Simulation summary

According to DFT (PBEsol), HfNbAs$_{4}$ (space group Cm, no. 8) has a ΔE$_{f}$ of -0.62 eV per atom. According to PBE0@PBE, Ga4NP3 (space group P-4m2) (+2.25% shear strain between [100] and [001]) has a calculated energy gap of 1.90 eV. At the MACE-MPA-0 (machine-learned potential) level, MgNb$_{2}$ (space group P6$_{3}$/mmc, no. 194) shows a ΔE$_{f}$ of 0.34 eV per atom. At the MACE-MPA-0 (machine-learned potential) level, ordered Pd$_{2}$Ge$_{0.75}$Si$_{0.25}$ (space group P$\bar{6}$m2, no. 187) (remark: without LO-TO splitting) shows a highest optical phonon frequency at Γ of 253 1/cm. According to SCAN, α-NaOH (space group Cmcm, no. 63) has a calculated direct gap E$_{g}$,dir of 3.709 eV. According to DFT-LDA, MgBi$_{2}$TiO$_{6}$ (space group R3, no. 146) (biaxial ε$_{∥}$ = -1.6%, (0001) plane) has an atomic volume of 11.8 A^3/atom. At the r2SCAN meta-GGA level, ordered Ge$_{0.125}$Si$_{0.875}$ (space group C2/m, no. 12) (biaxial ε$_{∥}$ = -0.75%, (010) plane) shows an atomic volume of 20.2 A^3/atom. At the WC level, antiperovskite Co$_{3}$SnC (space group Pm$\bar{3}$m, no. 221) (biaxial ε$_{∥}$ = +2.4%, (001) plane) shows a N(E) within ~0.2 eV of E$_{F}$ of 0.809 states/eV per atom, a degree of spin polarisation around E$_{F}$ of -18.37 %, a maximum local spin moment of 0.616 Bohr magnetons, a strain energy per atom of 15.56 meV per atom and a mean in-plane stress σ$_{∥}$ (positive = tensile) of 9.212 GPa. At the DFT (PBEsol) level, fluorite CaF$_{2}$ (remark: without LO-TO splitting) shows a highest optical phonon frequency at Γ of 320 1/cm. Experiment gives CaF2 (Fm-3m) a highest zone-centre phonon of 323 cm⁻¹ (fluorite, single crystal, 300 K, Raman spectroscopy). At the DFT-LDA level, beta-Mg$_{3}$As$_{2}$ (space group P$\bar{3}$m1, no. 164) shows a calculated energy gap of 0.83 eV. Measurements on Mg3As2 (cubic, Ia-3) find a band gap of 2.6 eV. According to revTPSS, GaNiO$_{3}$ (space group R$\bar{3}$, no. 148) (remark: not the ground state; doubtful: it includes the strain energy of another functional's geometry) has a ΔE$_{f}$ of -1.24 eV per atom. At the r2SCAN meta-GGA level, CeGa3B3 (space group R3m) shows a net magnetization of 0.20 Bohr magnetons per atom.